Calculations on BaMgAl3 (I-4m2, #119) with SevenNet-0 (machine-learned potential) (remark: without LO-TO splitting) yield a highest zone-center phonon frequency of 268 cm-1.
With DFT-PBEsol, we obtain for HgMoIr2 (P4/mmm, #123) (remark: without LO-TO splitting) a highest zone-center phonon frequency of 240 cm-1.
Calculations on Pb5SSe4 (C2/m, #12) with GFN1-xTB (tight binding) (remark: without LO-TO splitting) yield a highest zone-center phonon frequency of 248 cm-1.
With DFT-HSE06, we obtain for ZrB12 (zirconium dodecaboride) (Fm-3m, #225) (+2.4% biaxial strain in the (111) plane) (remark: without LO-TO splitting) a highest zone-center phonon frequency of 1080 cm-1. As measured, unstrained ZrB12 (Fm-3m) has a highest zone-centre phonon of 1090 cm⁻¹ (single crystal, polarised Raman scattering).
Calculations on ScLiO2 (P63/mmc) with DFT (LDA) (remark: without LO-TO splitting) yield a highest zone-center phonon frequency of 954 cm-1.
Calculations on Tl2MgFCl3 (Immm, #71) with DFT-PBEsol (remark: without LO-TO splitting) yield a highest zone-center phonon frequency of 523 cm-1.
Calculations on Y2PdZnO6 (R-3, #148) with MACE-MPA-0 (machine-learned potential) (remark: without LO-TO splitting) yield a highest zone-center phonon frequency of 568 cm-1.
With PET-OMat-S (machine-learned potential), we obtain for In5Ga2AsSb6 (R3m, #160) (remark: without LO-TO splitting) a highest zone-center phonon frequency of 224 cm-1.
With DFT-HSE06, we obtain for Au2NiSn (P4/nmm) (remark: doubtful: it relaxed to a cell whose proportions differ from the given one's by over 8%; without LO-TO splitting) a highest zone-center phonon frequency of 189 cm-1.
Calculations on Nb2VCr (P4/mmm, #123) with DFT-r2SCAN (remark: without LO-TO splitting) yield a highest zone-center phonon frequency of 268 cm-1.
Calculations on BaPbGe2O6 (Fm-3m, #225) with MACE-MPA-0 (machine-learned potential) (remark: without LO-TO splitting) yield a highest zone-center phonon frequency of 624 cm-1.
Calculations on BeZn5Se2Te4 (P3m1, #156) with PET-MAD-S 1.6 (machine-learned potential) (remark: without LO-TO splitting) yield a highest zone-center phonon frequency of 461 cm-1.
Calculations on Ru4Ir5 (I4/mmm) with SevenNet-l3i5 (machine-learned potential) (remark: without LO-TO splitting) yield a highest zone-center phonon frequency of 235 cm-1.
With PET-OMat-S (machine-learned potential), we obtain for Rh3Ni3Ag2Al8 (P4/mmm) (remark: without LO-TO splitting) a highest zone-center phonon frequency of 332 cm-1.
With SevenNet-l3i5 (machine-learned potential), we obtain for Ti4Ru5Al (P4/mmm, #123) (remark: without LO-TO splitting) a highest zone-center phonon frequency of 401 cm-1.
With PET-OMat-S (machine-learned potential), we obtain for Hg4Sn4S2Te5Se (P2/m, #10) (remark: without LO-TO splitting) a highest zone-center phonon frequency of 158 cm-1.
Calculations on La2Pd6In (P-3m1, #164) with DFT-r2SCAN (remark: without LO-TO splitting) yield a highest zone-center phonon frequency of 226 cm-1.
Calculations on Nb2Cr3Fe (R-3m, #166) with MACE-MPA-0 (machine-learned potential) (remark: without LO-TO splitting) yield a highest zone-center phonon frequency of 273 cm-1.
With SG4, we obtain for ZnIn2PbAs4 (I-42m, #121) (remark: without LO-TO splitting) a highest zone-center phonon frequency of 229 cm-1.
Calculations on VCr2AlB4 (Pmmm) with SevenNet-l3i5 (machine-learned potential) (remark: without LO-TO splitting) yield a highest zone-center phonon frequency of 910 cm-1.
With PET-OMat-S (machine-learned potential), we obtain for Ta3Nb2CN4 (P3m1) (remark: without LO-TO splitting) a highest zone-center phonon frequency of 667 cm-1.
With MACE-MPA-0 (machine-learned potential), we obtain for SrAu2Zn2 (P4/nmm) (remark: without LO-TO splitting) a highest zone-center phonon frequency of 165 cm-1.
With BLYP, we obtain for HgCu5 (P-62m) (remark: without LO-TO splitting) a highest zone-center phonon frequency of 216 cm-1.
Calculations on Sc4Li3Zn (P4/mmm, #123) with MACE-MPA-0 (machine-learned potential) (remark: without LO-TO splitting) yield a highest zone-center phonon frequency of 333 cm-1.